According to DFT-LDA, a sheet of HfW2S3Se3 (+1.5% biaxial strain in its plane) (remark: doubtful) has an ionization potential of 5.86 eV.
At the PET-OMat-S (machine-learned potential) level, HfIn (space group Pm-3m) shows an atomic volume of 22.0 A^3/atom.
According to MEAM (force field), CsCl-type FeAl (+2.4% equibiaxial strain in (001)) has an atomic volume of 12.7 A^3/atom. As measured, unstrained FeAl (Pm-3m) has a volume of 12.32 Å³/atom (diffraction).
At the DFT (PBE) level, Ta4MoWCo2 (space group P4/mmm) (+0.75% biaxial strain in the (110) plane) shows a DOS near E_F (about ±0.2 eV) of 0.614 states/eV per atom, a spin polarization around the Fermi energy of 51.06 %, a highest spin magnetic moment among all atomic sites of 1.098 Bohr magnetons, an E_strain of 1.907 meV per atom and a mean biaxial stress (tension positive) of 2.708 GPa.
According to PBEsol+D3(BJ), AlB2N3 (space group P6_3/mmc) (pressurized to 1.5 GPa) has an electron band mass of 0.58 m_0.
At the MACE-MPA-0 (machine-learned potential) level, LiLaP2O7 (space group I-4m2) shows a modulus of rigidity (Hill average) of 76.37 GPa, a VRH Young's modulus of 191.3 GPa, a C11 of 290.2 GPa, a C12 of 136.3 GPa, a C13 of 80.56 GPa and a C33 of 123.7 GPa.
According to HSE06@PBE, ordered Cd0.125Zn0.875S (space group P3m1) (+3.6% [0001]/[1-100] shear strain) has a calculated band gap of 2.56 eV.
According to DFT (PBEsol), W2V2Se3Te5 (space group P3m1) (no spin) (remark: doubtful) has a DOS near E_F (about ±0.4 eV) of 0.502 states/eV per atom.
At the PBE0@PBE level, Li2BaSrCl6 (space group P4/mmm) shows a calculated lowest direct band-gap energy E_dir of 6.538 eV.
At the GFN1-xTB (tight binding) level, HfSi4C5 (space group R3m) (remark: doubtful) shows a hole effective mass (harmonic mean over directions) of 2.032 m_0.
At the DFT (PBEsol) level, BiInH6 (space group P4/mmm) (P4/mmm ordered phase, 33% dissimilar pairs) (remark: doubtful) shows a DOS near E_F (about ±0.4 eV) of 0.117 states/eV per atom.
According to PET-OMAD-S (machine-learned potential), MgPbSSe (space group R3m) (-1.6% equibiaxial strain in (11-20)) has an atomic volume of 22.4 A^3/atom.
According to DFT-LDA, InGa2AlSe4 (space group P3m1) (+2% equibiaxial strain in (0001)) (remark: doubtful: the gap is so narrow that the bands may be inverted) has an electron band mass of 0.07 m_0.
According to DFT-LDA, NbMo2CrN4 (space group P-3m1) has a crystallographic density D_x of 8.657 g cm⁻³, an average nearest-neighbour interatomic distance of 2.105 Å, a unit-cell parameter a of 2.816 Å, a unit-cell parameter c of 10.97 Å and a ⟨d⟩ from the Nb site to its 6 NNs of 2.229 Å.
According to WC, HfTa2C3 (space group I4/mmm) (+0.8% [100] uniaxial strain) has a DOS near E_F (about ±0.2 eV) of 0.284 states/eV per atom.
According to HSE06@PBE, rutile MgF2 (space group P4_2/mnm) (-1.5% [100] uniaxial strain) has a calculated lowest direct band-gap energy E_dir of 9.373 eV. When unstrained MgF2 (P42/mnm) is measured, the band gap is 12.4 eV (reflectance).
According to PET-OMat-S (machine-learned potential), Pt2IrNiGe4 (space group Pm) (pressurized to 1.5 GPa) has an atomic volume of 15.7 A^3/atom.
According to DFT (PBEsol), TiSiC2 (space group P3m1) has a hole effective mass (harmonic mean over directions) of 0.680 m_0.
According to DFT (PBE), delafossite CuInO2 (space group R-3m) (+1.6% biaxial (10-10) strain at constant perpendicular cell length) has an E_strain of 6.646 meV per atom and a mean biaxial stress (tension positive) of 4.786 GPa.
At the DFT (PBE) level, Nb5Ga13 (space group Cmmm) (-3% [001] uniaxial strain) shows a DOS near E_F (about ±0.4 eV) of 0.269 states/eV per atom, an E_strain of 7.050 meV per atom and a uniaxial stress σ (positive in tension) of -4.712 GPa.
At the r2SCAN meta-GGA level, CdTeO4 (space group F-43m) (pressurized to 1.5 GPa) shows a unit-cell parameter a of 9.009 Å, a crystallographic density D_x of 2.761 g cm⁻³, an average nearest-neighbour interatomic distance of 1.847 Å and a ⟨d⟩ from the Te site to its 4 NNs of 1.795 Å.
At the HSE06@PBE level, In2AlAs3 (space group I-4m2) (-2% uniaxial strain along [110]) shows a calculated lowest direct band-gap energy E_dir of 0.883 eV.
At the PW91 level, Ba2LaNbO6 (space group C2/m) (-1.2% equibiaxial strain in (001)) shows an electron band mass of 0.80 m_0.
According to MACE-MPA-0 (machine-learned potential), Tl2PdCl4 (space group P4/mmm) has a lowest zone-center optical phonon frequency (negative if imaginary) of 18.24 cm⁻¹.